First-principles data

rhombohedral Ge$_9$Si in R3m by PBE -> computed highest occupied to lowest unoccupied eigenvalue gap 0.000 eV
hexagonal SiPb(10$\bar{1}$0) slab in P6$_3$mc, t$_{film}$ = 15.3 Å by PBE -> specific surface energy 0.50 J/m2
3R-TaS2 in R3m, sheet, 1 layer by rSCAN -> vacuum work function 6.08 eV [lab value: TaS2 (P63/mmc): work function 5.6 eV]
orthorhombic NbCo$_2$SbS$_2$(100) slab in Pmn2$_1$, t$_{film}$ = 7.2 Å by PBEsol -> vacuum work function 4.54 eV
Ni4GeSi3 in Pm, Mn substituting for Ni (site 3 of 4), 1 in 16 by PBEsol -> DOS within ~0.4 eV of E$_F$ 0.317 states/eV per atom, spin polarization P close to the Fermi level -4.59 %, M$_{tot}$ per cell 0.666 Bohr magnetons, largest local spin magnetic moment μ$_{spin}$ 0.651 Bohr magnetons
rhombohedral NaBiSSe(11$\bar{2}$0) slab in R3m, t$_{film}$ = 4.1 Å by HSE06@PBE -> conduction band minimum below the vacuum level 2.45 eV
cubic germanium(IV) nitride in I$\bar{4}$3d, aluminum-for-germanium substitution (Al$_{Ge}$), 1 out of 12 by PW91 (remark: doubtful: it includes the strain energy of another functional's geometry) -> ΔE$_{sub}$ -1.65 eV
Hf3SeS5, sheet by PBEsol -> conduction band minimum below the vacuum level 5.17 eV
orthorhombic Mo$_2$GeSi$_3$ in Amm2, indium-for-silicon substitution (In$_{Si}$) (next to 3 Ge, 5 Mo and 2 Si), doped with 16.7% indium by PBEsol -> unit-cell edge length a 4.614 Å, lattice parameter b 4.600 Å, c 8.155 Å, average bond length at the dopant site (10 nearest neighbors) 2.739 Å, relative change in volume per atom 5.487 %
Sn$_3$S$_2$Se$_4$, sheet by PBE (remark: doubtful) -> electron effective mass m* 0.35 m₀
tetragonal HfSnSi$_2$O$_8$ in I$\bar{4}$m2 by PBE -> electron effective mass m* 0.43 m₀
rhombohedral In$_3$GaO$_6$ in R3, neutral fluorine interstitial (F$_{i}$), relative to the pure elements, supercell of 40 atoms by RPBE (remark: doubtful: it includes the strain energy of another functional's geometry) -> defect formation enthalpy ΔH$_f$ 1.56 eV
Ge4Bi3SbTe10 in Pm by r2SCAN (remark: doubtful: the k-mesh, or the interpolation on it, may be too coarse) -> computed band gap 0.23 eV
tetragonal MnFe$_2$Ni(110) slab in P4/mmm, t$_{film}$ = 3.4 Å by LDA -> specific surface energy 3.54 J/m2
WMoS3Te in P3m1, neutral Te-on-Mo antisite, 24-atom cell by r2SCAN+rVV10 -> computed highest occupied to lowest unoccupied eigenvalue gap 0.000 eV
Ba2N in R-3m, (11-20) surface, 4.0 Å film by PBE -> vacuum work function 1.74 eV
Cu3Sn in P63/mmc, (0001) surface, 4.2 Å film by r2SCAN -> specific surface energy 1.06 J/m2
monoclinic YScAlN$_3$ in P2/m by MACE-MPA-0 (machine-learned potential) -> formation enthalpy -1.49 eV/atom
rhombohedral Al$_5$P$_3$As$_2$ in R3m by r2SCAN -> computed width of the largest electronic gap close to E$_F$ 1.695 eV, computed highest occupied to lowest unoccupied eigenvalue gap 1.695 eV
Cd3Hg2Te5 in I-4m2, (100) surface, 4.6 Å film by PBEsol -> conduction band minimum below the vacuum level 3.73 eV
monoclinic lanthanum tantalate in C2/c by HSE03 -> computed width of the largest electronic gap close to E$_F$ 5.284 eV, computed highest occupied to lowest unoccupied eigenvalue gap 5.284 eV
tetragonal Hf$_2$Ge in I4/mcm, -2% biaxial strain in the (001) plane by r2SCAN -> DOS within ~0.4 eV of E$_F$ 0.426 states/eV per atom
WMo in Cmmm, (010) surface, 11.2 Å film by PBE -> DOS within ~0.2 eV of E$_F$ 0.743 states/eV per atom
LiCl, (10-10) film, about 14 Å thick, with F for the outermost Cl by PBEsol -> E$_{vac}$ − E$_{VBM}$ 7.04 eV